We ran HISS on TiTa2N (P4/nmm) (using the TiV2N cell parameters) and found that its calculated band gap is 0.00 eV. In the lab, Ba2ZrO4 (I4/mmm) shows a volume of 17.16 Å³/atom (diffraction). We ran vdW-DF on Ruddlesden-Popper Ba2ZrO4 and found that its volume per atom is 17.9 Å³/atom.